Computed values

Formula & Symmetry & System & Theory & Remark & Result & observed \\
\hline
monoclinic CuNO$_3$ (copper(I) nitrate) & Cc & - & r²SCAN+U+rVV10 & - & formation energy per atom -0.38 eV/atom & - \\
rhombohedral Ca$_3$YSn$_8$P$_8$ & R-3m & - & DFT-r2SCAN & - & rigidity modulus 21 GPa; Young's modulus E 56 GPa & - \\
ZnBe3Te4 & P63mc & - & r²SCAN+rVV10 & - & density ρ 5.26 g/cm3; decomposition energy ΔE$_d$ (compound minus competing phases) 17 meV atom⁻¹; E$_{coh}$ 3.38 eV/atom & - \\
rhombohedral SrSn$_2$Bi & R-3m & (10-17) facet & DFT-r2SCAN & - & specific surface energy 0.41 J m⁻² & - \\
Ti2Nb4N3Cl6 & C2/m & (001) surface & r²SCAN+D4 & - & work function 4.18 eV & - \\
hexagonal La$_3$CdAlS$_7$ & P6$_3$ & - & DFT-r2SCAN & - & formation energy per atom -1.99 eV/atom & - \\
trigonal YHf$_2$N$_3$ & P-3m1 & - & DFT-r2SCAN & - & formation energy per atom -1.94 eV/atom & - \\
argutite (germania) & - & - & DFT-r2SCAN & - & volume per atom 9.3 Å3/atom & volume = 9.20 Å³/atom (diffraction) \\
NbGaAl2 & I-4m2 & - & DFT-r2SCAN & - & density ρ 5.76 g/cm3; decomposition energy ΔE$_d$ (compound minus competing phases) 22 meV atom⁻¹; E$_{coh}$ 4.55 eV/atom; DOS(E$_F$) 0.14 per eV per atom & - \\
Os2Be2SiP & C2 & - & DFT-r2SCAN & - & formation energy per atom -0.30 eV/atom & - \\
trigonal SbSeBr (antimony selenobromide) & P321 & - & r²SCAN+D4 & - & formation energy per atom -0.43 eV/atom & - \\
triclinic KNiH$_9$C$_2$O$_{10}$ & P-1 & - & r²SCAN+U & - & bulk modulus B 39 GPa & - \\
ReFeP & Pnma & - & DFT-r2SCAN & - & total magnetic moment per atom 0.00 Bohr magnetons per atom & - \\
tetragonal PtZn$_2$Ga & P4/mmm & - & r²SCAN+rVV10 & - & rigidity modulus 42 GPa; Young's modulus E 114 GPa & - \\
ZrNbTe4 & P2/m & - & r²SCAN+D4 & - & bulk modulus B 28 GPa & - \\
Ag15CuGa8B8O32 & C2 & - & r²SCANh & - & theoretical E$_g$ (with SOC) 1.46 eV; density ρ 6.63 g/cm3; decomposition energy ΔE$_d$ (compound minus competing phases) 93 meV atom⁻¹ & - \\
triclinic CuZn$_{14}$Al$_9$V$_8$N$_{32}$ & P1 & $\mathrm{Li_{Zn}}$ & the study of a defect (r²SCAN, against HSE06's band edges, with one trapped carrier's self-interaction removed) & - & ΔH$_f$ of the defect at E$_F$ = E$_{VBM}$ + E$_g$/2 in its most favorable growth limit 0.47 eV & - \\
rhombohedral ordered Cd$_{0.5}$Zn$_{0.5}$Te & R3m & - & r²SCAN+rVV10 & - & total magnetic moment per atom 0.00 Bohr magnetons per atom & - \\
triclinic Co$_7$AuAs$_{16}$O$_{48}$ & P1 & - & r²SCAN+U & - & theoretical VBM–CBM gap 1.13 eV & - \\
tetragonal Mn$_2$Ga$_3$ & P4/m & (121) facet & DFT-r2SCAN & on (121), O next to Ga and Mn, H to Mn & r2SCAN dissociative adsorption energy of H$_2$O (adjacent fragments) -0.61 eV & - \\
tetragonal Fe$_3$Au$_2$ & I4/mmm & (001) facet, slab: large & RPBE & - & E$_{ad}$ of F using RPBE 0.72 eV & - \\
WO2F2 & Cmcm & - & r²SCAN+rVV10 & - & theoretical smallest valence-to-conduction band separation at the same k-point 4.49 eV & - \\
Tc3NiPd2 & P21/m & neutral Ni vacancy, Ni-rich & DFT-r2SCAN & - & defect formation enthalpy ΔH$_f$ 2.08 eV & - \\
tetragonal SrZnO$_2$ (strontium zinc oxide) & P4/mmm & - & DFT-HSE06 & - & theoretical smallest valence-to-conduction band separation at the same k-point 1.01 eV; theoretical E$_g$ (with SOC) 0.59 eV & SrZnO2 (Pnma): band gap = 3.95 eV (nanostructure, optical absorption edge) \\